CdBiO2Cl (No. 11) by vdW-DF3-opt2 => unit-cell edge length a 6.089 Å, b-axis lattice constant 4.184 Å, c 7.576 Å, crystallographic angle β 100.62 degrees [expt.: a = 7.588, b = 4.14, c = 6.059 Å (293 K, powder X-ray diffraction, on the paper's own axes)]
Tl3PS4 (No. 62) by HSE06, corrected for spin-orbit coupling => calculated energy gap 2.79 eV [expt.: band gap = 2.2 eV (from P K emission and absorption edges, error 0.3 eV, X-ray emission and absorption)]
CdP4 (No. 14) by AM05 => calculated smallest direct gap 0.46 eV [expt.: band gap = 1.0 eV (monoclinic)]
dolomite CaMg(CO3)2 (R-3) by revPBE+D3 => G (polycrystalline average) 45.4 GPa, Young's modulus of a randomly oriented polycrystal 117 GPa, isotropic transverse contraction ratio 0.285, elastic stiffness constant C11 197 GPa, elastic stiffness constant C12 65.1 GPa, elastic stiffness constant C13 56.1 GPa [expt.: shear modulus = 45.7 GPa (295 K, Voigt-Reuss-Hill average of measured elastic constants), Young's modulus = 116.6 GPa (dolomite), Poisson's ratio = 0.293 (295 K, Voigt-Reuss-Hill average of measured elastic constants), C11 = 206 GPa (Brillouin scattering), C12 = 71 GPa (dolomite, 298 K), C13 = 57.4 GPa (dolomite, 298 K)]
blue vitriol (CuSO4·5H2O) by HSE06 => average volume per atom 8.9 A^3/atom [expt.: volume = 8.55 Å³/atom (295 K, diffraction)]
Bi2Ge3O9 (No. 176) by r2SCAN => unit-cell edge length a 7.006 Å, c 9.928 Å [expt.: a = 7.006, c = 9.786 Å (diffraction)]
CaB4O7 (No. 14) by r²SCAN+D4 => average volume per atom 9.8 A^3/atom
β-brass (CuZn) (Pm-3m) by r²SCAN+D3 => average volume per atom 12.1 A^3/atom [expt.: volume = 12.77 Å³/atom (diffraction)]
CsYHgSe3 (Cmcm) by revPBE+D3 => E_form -1.24 eV/atom
Nb2K3AsSe11 (No. 9) by r²SCAN-L => average volume per atom 28.7 A^3/atom [expt.: volume = 27.76 Å³/atom (diffraction)]
tetragonal Mn2Sb (No. 129) by vdW-DF-cx => unit-cell edge length a 3.867 Å, c 6.305 Å [expt.: a = 4.09, c = 6.57 Å (C38 type)]
fluorite-type BaF2 by MACE-MPA-0 (a learned potential that was trained on PBE), at its own relaxed structure and not DFT's => average volume per atom 20.9 A^3/atom [expt.: volume = 19.86 Å³/atom (diffraction)]